Calculated properties

* Cd3SnS4 in P4/mmm, no. 123, P_S (next to 5 Cd and 1 Sn), 1 in every 16 substituted: LDA (remark: doubtful) density of states within about 0.4 eV of the Fermi level 0.171 states/eV per atom
* Hf3VS2Se6 in Cm, no. 8, Vac_Hf (q = 0) (next to 1 S and 5 Se), 36-atom simulation cell: r²SCAN+D3(BJ) density of states within about 0.4 eV of the Fermi level 0.424 states/eV per atom, spin polarisation near the Fermi level 21.40 %, net spin moment of the cell 4.247 μB, largest spin moment on one atom 1.201 μB
* VMo4Si10 in I4/mmm, no. 139, As_Si (site 1 of 5), 5% As-doped: HSE density of states within about 0.4 eV of the Fermi level 0.129 states/eV per atom
* Nb6Mo5Pt in C2/m, no. 12, Mo_Nb (q = 0) (next to 7 Mo, 6 Nb and 1 Pt), 24-atom simulation cell: r²SCAN density of states within about 0.4 eV of the Fermi level 0.572 states/eV per atom
* TaNb4Si3 in I4/mcm, no. 140: BEEF-vdW density of states within about 0.4 eV of the Fermi level 0.563 states/eV per atom
* ZrAgZnSn in Pmmm, no. 47, Cd_Sn, 1 in every 8 substituted: HSE density of states within about 0.4 eV of the Fermi level 0.315 states/eV per atom
* NbAu2 in P6/mmm: r²SCAN+SOC density of states within about 0.4 eV of the Fermi level 0.345 states/eV per atom
* InBi in P4/nmm, no. 129, Lu_In, 6.25% Lu-doped: HSE12s density of states within about 0.4 eV of the Fermi level 0.266 states/eV per atom
* La3Pd in Cmcm, no. 63, La_i (q = 0), 24-atom simulation cell: r²SCAN density of states within about 0.4 eV of the Fermi level 1.156 states/eV per atom
* Ir2CuZn in P4mm, no. 99, Zn_Ir (q = 0) (next to 8 Ir and 4 Zn), 32-atom simulation cell: r²SCAN density of states within about 0.4 eV of the Fermi level 0.637 states/eV per atom
* RhAl3 in P4_2/mnm, no. 136, Fe_Rh, 1 in every 8 substituted: AM05 density of states within about 0.4 eV of the Fermi level 0.272 states/eV per atom
* Yb2Sb4O8BrCl in I4/mmm, no. 139: rSCAN density of states within about 0.4 eV of the Fermi level 0.282 states/eV per atom
* Sr2Pd4Ge3Si in P-4m2, no. 115, V_Ge (q = 0) (5-fold site), 30-atom simulation cell: GGA-PBEsol density of states within about 0.4 eV of the Fermi level 0.464 states/eV per atom
* hcp Ni: GGA-PBEsol density of states within about 0.4 eV of the Fermi level 1.658 states/eV per atom, spin polarisation near the Fermi level -68.91 %, largest spin moment on one atom 0.634 μB [lab value: Ni (Fm-3m): ordered moment 0.6 μB (for Ni, reduced to saturation at 0 K)]
* AgPdAu2Sn16 in P2: GGA-PBEsol density of states within about 0.4 eV of the Fermi level 0.406 states/eV per atom, energy of mixing from PdAuSn8 and AgAuSn8 in the P2/c structure -0.392 meV/atom
* Nb5Se4 in I4/m, Ag substituting for Nb (7-fold site), 1 in 15: r²SCAN+SOC density of states within about 0.4 eV of the Fermi level 0.456 states/eV per atom
* Rh3Cu4 in I4/mmm, no. 139, Ag_Rh (next to 8 Cu and 4 Rh), 16.7% Ag-doped: vdW-DF-cx density of states within about 0.4 eV of the Fermi level 0.789 states/eV per atom
* Hf4Co7Ge6 in Im-3m, no. 229: TM density of states within about 0.4 eV of the Fermi level 0.529 states/eV per atom
* YNiAu in P21/c: GGA-PBEsol density of states within about 0.4 eV of the Fermi level 0.656 states/eV per atom
* Mg2TiRh4In in P4/mmm, neutral In vacancy, 32-atom cell: vdW-DF3-opt1 density of states within about 0.4 eV of the Fermi level 0.413 states/eV per atom
* Ta2Nb5 in C2/m, no. 12, V_Nb (q = 0) (next to 5 Nb and 3 Ta), 28-atom simulation cell: HSE density of states within about 0.4 eV of the Fermi level 1.032 states/eV per atom
* LaGe5 in Immm, no. 71, V_Ge (q = 0) (10-fold site), 24-atom simulation cell: GGA-PBEsol density of states within about 0.4 eV of the Fermi level 0.397 states/eV per atom
* Ta3V2CN4 in P-6m2: optB88-vdW density of states within about 0.4 eV of the Fermi level 0.419 states/eV per atom
* B20 NiSi in P213, Pb substituting for Ni, 25% Pb: TM density of states within about 0.4 eV of the Fermi level 0.511 states/eV per atom